Simulation summary

GGA-PBEsol gives a (10-10) film of Zr6Ga2Al (about 13 Å thick (on the ordered crystal's own axes)) an a of 3.749 Å, a unit-cell edge length b of 7.492 Å, a ⟨d_NN⟩ of 2.793 Å and a thickness t measured between outermost atomic centres of 11.09 Å.

r²SCAN gives an Ag_{Zn} center in cubic TiFe4Zn [F-43m] (on 1 of 4 sublattice sites) (remark: doubtful) an a of 6.796 Å, an average bond length at the dopant site (16 nearest neighbors) of 2.883 Å and a ΔV/V (per-atom volumes) of 1.479 %.

r²SCAN predicts that tetragonal Ba2Y2Ge2O [I4/mmm] has an a of 4.702 Å and a unit-cell parameter c of 17.48 Å.

r2SCAN+D3(BJ) gives 4H(a)-tantalum(IV) selenide an a of 3.448 Å and a unit-cell parameter c of 25.68 Å. In experiments on it, a = 3.43 Å (4Ha).

r²SCAN gives orthorhombic Ta3W2C5 [Immm] an a of 3.127 Å, a unit-cell edge length b of 4.427 Å, a unit-cell parameter c of 15.61 Å, a D_calc of 14.92 g/cm^3, a ⟨d_NN⟩ of 2.201 Å and a min. internuclear distance of 2.193 Å.

r²SCAN gives cubic ZrCu2Zn [Fm-3m] an a of 6.161 Å. Measurements on ZrCu2Zn (Fm-3m) find a = 6.18 Å (diffraction).

r2SCAN+D3(BJ) gives monoclinic Mo4S7Te [Cm] an a of 26.02 Å, a unit-cell edge length b of 3.212 Å and a unit-cell parameter c of 5.545 Å.

r²SCAN gives Ir substituting for Co in MgLa4Co [F-43m] (1 in 4) an a of 14.23 Å, an average bond length at the dopant site (6 nearest neighbors) of 2.989 Å and a ΔV/V (per-atom volumes) of 1.118 %.

r²SCAN predicts that orthorhombic V2W2CN3 [Fmm2] has an a of 5.487 Å, a unit-cell edge length b of 5.656 Å and a unit-cell parameter c of 9.743 Å.

rVV10 predicts that a Pt_{Ga} center in 2H β-gallium monoselenide (on 1 of 16 sublattice sites) has an a of 3.867 Å, a unit-cell parameter c of 15.91 Å, an average bond length at the dopant site (4 nearest neighbors) of 2.471 Å and a ΔV/V (per-atom volumes) of -0.476 %.

HSE predicts that rhombohedral potassium hexafluorobromate(V) [R-3m] has an a of 7.728 Å, a unit-cell parameter c of 7.496 Å, a D_calc of 2.993 g/cm^3, a ⟨d_NN⟩ of 1.999 Å and a min. internuclear distance of 1.860 Å.

r²SCAN gives an Y_{Ba} center in Ruddlesden-Popper dibarium stannate (on 1 of 10 sublattice sites) an a of 4.147 Å, a unit-cell parameter c of 13.39 Å, an average bond length at the dopant site (9 nearest neighbors) of 2.647 Å and a ΔV/V (per-atom volumes) of 0.004 %.